{"formula": "Ba2PCl", "sg": "R-3m", "case": "+3% biaxial strain in the (10-10) plane, other dimensions held", "xc": "DFT (PBE)", "calculated energy band gap [eV]": 1.24}
{"formula": "HfGePbO6", "sg": "P2", "xc": "DFT (PBEsol)", "ΔEf [eV per atom]": -1.81}
{"formula": "beta-TeO3", "experiment": "a = 4.9, c = 13.02 Å (powder X-ray diffraction), density 5.07 g/cm³", "xc": "DFT (PBE)", "cell parameter a [Å]": 5.050, "length of lattice vector c [Å]": 13.23, "ρ_calc [g/cm³]": 5.988, "⟨dNN⟩ [Å]": 1.952}
{"formula": "tetragonal Y2ScAlO6", "sg": "P4/mmm", "xc": "DFT (PBE)", "calculated energy band gap [eV]": 2.38}
{"formula": "monoclinic HfNbSiGeO8", "sg": "Cm", "xc": "MACE-MPA-0 (machine-learned potential)", "remark": "without LO-TO splitting", "highest-frequency Γ mode without LO–TO splitting [cm^-1]": 721}
{"formula": "zinc-blende AlSb", "experiment": "band gap 1.63 eV (300 K)", "xc": "DFT (PBE)", "calculated energy band gap [eV]": 1.21}
{"formula": "orthorhombic Ta2O5", "sg": "Cmmm", "case": "+3% equibiaxial strain in (001)", "xc": "SCAN", "remark": "doubtful", "conduction-band effective mass [m_0]": 0.44}
{"formula": "ilmenite-type MnSnO3", "sg": "R-3", "xc": "DFT (PBE)", "remark": "doubtful: the gap is so narrow that the bands may be crossed or inverted", "calculated energy band gap [eV]": 0.08}
{"formula": "PbSnSSe", "sg": "Amm2", "case": "-1% uniaxial strain along [100]", "xc": "GLLB-SC", "conduction-band effective mass [m_0]": 0.23}
{"formula": "orthorhombic CsInVF5", "sg": "Imma", "xc": "PBE+U", "average volume per atom [Å3/atom]": 20.9}
{"formula": "orthorhombic SnPbGe2", "sg": "Pmm2", "case": "-2.4% equibiaxial strain in (100), other strain components zero", "xc": "DFT (PBEsol)", "calculated energy band gap [eV]": 0.00}
{"formula": "ordered MoS1.5Se0.5", "case": "ultrathin sheet, in-plane strain: +1%, biaxial", "xc": "DFT (PBE)", "remark": "doubtful", "conduction band minimum below the vacuum level [eV]": 4.55}
{"formula": "MoRuN2", "sg": "Pnnm", "xc": "DFT (PBE)", "average volume per atom [Å3/atom]": 9.9}
{"formula": "cubic Cu2S", "sg": "Pn-3m", "experiment": "Cu2S (P43212): volume 15.02 Å³/atom (diffraction)", "xc": "PBEsol+D3(BJ)", "average volume per atom [Å3/atom]": 18.7}
{"formula": "monoclinic RuNi3Si8", "sg": "C2/m", "xc": "PET-OMat-S (machine-learned potential)", "average volume per atom [Å3/atom]": 13.8}
{"formula": "orthorhombic Pt4Pd2Ge3", "sg": "Amm2", "case": "in the Pt4Ni2Ge3 lattice", "xc": "DFT (PBE)", "⟨dNN⟩ [Å]": 2.473, "average nearest-neighbor distance at the 4-coordinate Pd site [Å]": 2.453}
{"formula": "monoclinic TiSiO4", "sg": "C2", "xc": "DFT (PBEsol)", "remark": "doubtful", "conduction-band effective mass [m_0]": 5.95}
{"formula": "LaPb2", "sg": "P6/mmm", "xc": "DFT (PBE)", "average volume per atom [Å3/atom]": 32.7}
{"formula": "orthorhombic Li2GeS3", "sg": "Cmc21", "xc": "rSCAN", "average volume per atom [Å3/atom]": 20.5}
{"formula": "monoclinic TiSn2PtS8", "sg": "P2/m", "case": "uniaxial strain ε = -1.5% along [100]", "xc": "optB88-vdW", "density of states within about 0.4 eV of the Fermi energy [states/eV per atom]": 0.165}
{"formula": "Heusler AuCuZn2", "sg": "Fm-3m", "experiment": "volume 14.38 Å³/atom (diffraction)", "xc": "r2SCAN meta-GGA", "average volume per atom [Å3/atom]": 14.1}
{"formula": "CrSBr", "case": "sheet, +1.2% uniaxial strain in its plane, at right angles to a shortest lattice vector", "xc": "PBE+U", "maximum atom-resolved spin moment [μB]": 2.981}
{"formula": "CdHgSe2", "sg": "P-4m2", "xc": "r2SCAN+D3(BJ)", "calculated energy band gap [eV]": 0.16}
{"formula": "NaCl-type HfC", "case": "under an applied pressure of 20 GPa", "xc": "r2SCAN meta-GGA", "density of states within about 0.2 eV of the Fermi energy [states/eV per atom]": 0.121, "directionally averaged bare plasma frequency [eV]": 3.683, "direction-averaged ρλ [10⁻¹⁶ Ω m²]": 27.59}
{"formula": "Nb3Sb", "sg": "Pm-3n", "xc": "DFT-LDA", "lowest optical-branch frequency at the BZ center (negative for an imaginary mode) [cm^-1]": 114.5}
{"formula": "orthorhombic TiTaGe2", "sg": "Pmm2", "case": "+1% equibiaxial strain in (100)", "xc": "DFT (PBEsol)", "remark": "doubtful", "energy relative to the unstrained structure [meV per atom]": 1.704}
{"formula": "cubic Hf4Mn7Si6", "sg": "Im-3m", "xc": "DFT (PBE)", "ΔEf [eV per atom]": -0.52}
{"formula": "monoclinic PbSiCSn", "sg": "Cm", "case": "under an applied pressure of 0.5 GPa", "xc": "DFT (PBEsol)", "cell length b [Å]": 3.215, "⟨dNN⟩ [Å]": 2.260, "shortest center-to-vertex distance in the C coordination polyhedron [Å]": 1.861, "longest center-to-vertex distance in the C coordination polyhedron [Å]": 1.892}
{"formula": "NbZrMo2Si8", "sg": "Amm2", "xc": "MACE-MPA-0 (machine-learned potential)", "remark": "doubtful: it relaxed to a cell whose proportions differ from the given one's by over 8%", "bulk modulus B [GPa]": 172}
{"formula": "W2MoTe6", "case": "ultrathin sheet", "xc": "DFT (PBEsol)", "conduction-band effective mass [m_0]": 0.43}
{"formula": "orthorhombic Mn2ZrWO8", "sg": "Amm2", "xc": "HSE06 hybrid DFT", "maximum atom-resolved spin moment [μB]": 3.184}
{"formula": "cubic CdO", "sg": "Fm-3m", "experiment": "formation enthalpy -61.7 kcal/mol (monteponite, 298 K)", "xc": "MACE-MPA-0 (machine-learned potential)", "ΔEf [eV per atom]": -1.16}